Computed values

GGA-PBEsol gives an As substitutional on Te (site 4 of 5) in Zn3Mg2Te5 [R3m, no. 160] (on 1 of 20 sublattice sites) a cell parameter a of 4.342 Å, a lattice parameter c of 54.38 Å, a mean dopant–neighbour distance over the 4 closest atoms of 2.543 Å and a lattice volume change on a per-atom basis of -1.308 %.

GGA-PBEsol predicts that gamma-copper monochloride has a cell volume per atom of 18.6 A^3/atom. As measured, it has a volume of 19.90 Å³/atom (diffraction).